Simulation summary

| Compound | Space group | System | Theory | Remark | Result | experiment |
|---|---|---|---|---|---|---|
| chalcopyrite cadmium silicon arsenide | - | - | GLLB-SC | - | theoretical smallest direct gap 1.310 eV | band gap = 1.55 eV (chalcopyrite, at Γ) |
| PbZnOTe | P6_3mc, #186 | - | GW (G0W0@PBEsol) | - | theoretical band gap 1.53 eV | - |
| ZrSe2O6 | P-3m1, #164 | +3% biaxial strain in the (0001) plane, other dimensions held | HSE06+D3 | doubtful: it relaxed to a cell whose proportions differ from the given one's by over 8% | theoretical smallest direct gap 5.384 eV; hole mass (harmonic mean over directions) 1.898 m_e; energy relative to the unstrained cell 16.38 meV/atom; mean in-plane stress, positive in tension 5.272 GPa | - |
| TiS2 | C2/m | - | PET-MAD-S 1.6 (machine-learned potential) | - | volume 21.9 Å³/atom | TiS2 (P-3m1): volume = 19.14 Å³/atom (diffraction) |
| Rb2GeBr2I2 | I4/mmm, #139 | - | PBEsol | - | volume 38.1 Å³/atom | - |
| C18H15NO2 | P2_1, #4 | - | optB88-vdW | - | electron effective mass 2.66 m_e | - |
| intermetallic TaNb2MoW12 | Fmmm, #69 | at 16 GPa | BEEF-vdW | - | density of states within about 0.4 eV of the Fermi level 0.422 states/eV per atom | - |
| hafnium tin sulfide (HfSnS4) | C2/m, #12 | - | LDA | - | formation energy -1.19 eV/atom | - |
| BaSbTe2F | P2_1/c, #14 | - | SevenNet-l3i5+D3(BJ) (machine-learned potential) | - | bulk modulus 27 GPa | - |
| cobalt germanide (CoGe4) | P3_121, #152 | - | PBEsol | - | elastic constant C33 217.5 GPa; elastic constant C44 62.37 GPa; Poisson's ratio (Hill average) 0.271; longitudinal speed of sound in a polycrystal 5.031 km/s; transverse speed of sound in a polycrystal 2.819 km/s; elastic Debye temperature 371.6 K | - |
| intermetallic ZrNi4Au4 | I4/mmm, #139 | - | PET-OMat-S (machine-learned potential) | - | formation energy -0.12 eV/atom | - |
| intermetallic NiCo6Ag | P4/mmm, #123 | at 6 GPa | r2SCAN | - | density of states within about 0.2 eV of the Fermi level 0.739 states/eV per atom; spin polarisation near the Fermi level -66.58 %; largest spin moment on one atom 2.004 μB | - |
| intermetallic La4Co2Cu | R-3m, #166 | - | PBEsol | - | volume 23.5 Å³/atom | - |
| titanium nitride (Ti5N4) | I4/m, #87 | - | r2SCAN | - | density 5.169 g/cm³; mean distance to the nearest neighbour 2.032 Å; lattice constant a 6.678 Å; lattice constant c 4.255 Å; mean distance from the Ti site to its first shell of neighbours 2.103 Å | - |
| rock-salt TlCl | Fm-3m | +1% biaxial strain in the (110) plane | PBEsol | without LO-TO splitting | highest zone-center phonon 78 cm-1 | unstrained TlCl (Pm-3m): zone-centre TO phonon = 63.71 cm⁻¹ |
| potassium lanthanum ruthenium oxide (K2LaRuO6) | Fm-3m, #225 | - | WC | - | formation energy -1.78 eV/atom | - |
| C10H5FN2 | P-1, #2 | at 1.5 GPa | r²SCAN+D3(BJ) | - | volume 10.0 Å³/atom | C10H5FN2 (P-1) at ambient pressure: volume = 11.77 Å³/atom (293 K, diffraction) |
| iron copper silicide (FeCuSi) | Cmcm, #63 | - | r2SCAN | - | density of states within about 0.4 eV of the Fermi level 0.416 states/eV per atom; largest spin moment on one atom 2.410 μB | - |
| SbRuO3 | Pm-3m, #221 | - | revTPSS | doubtful | density of states within about 0.2 eV of the Fermi level 0.691 states/eV per atom; spin polarisation near the Fermi level -47.77 %; largest spin moment on one atom 0.759 μB | - |
| scandium indium telluride (ScInTe2) | P-3m1, #164 | - | HSE06 | doubtful: it includes the strain energy of another functional's geometry | formation energy -0.99 eV/atom | - |
| Na2Li2HfS2O2 | C2/m | - | MACE-MPA-0 (machine-learned potential) | - | volume 15.2 Å³/atom | - |
| Y2FeAu | P4/mmm | -0.75% biaxial strain in the (001) plane | r2SCAN | doubtful | density of states within about 0.2 eV of the Fermi level 0.871 states/eV per atom; spin polarisation near the Fermi level -24.97 %; largest spin moment on one atom 2.647 μB; energy relative to the unstrained cell 1.087 meV/atom; mean in-plane stress, positive in tension -1.024 GPa | - |
| Mg2CdS2Te | Cmc2_1, #36 | - | PBEsol | - | formation energy -1.00 eV/atom | - |
| intermetallic Mn2AlAu | P4/mmm, #123 | - | PET-OMat-S (machine-learned potential) | - | elastic constant C44 83.08 GPa; Poisson's ratio (Hill average) 0.305; longitudinal speed of sound in a polycrystal 4.677 km/s; transverse speed of sound in a polycrystal 2.475 km/s; elastic Debye temperature 336.9 K | - |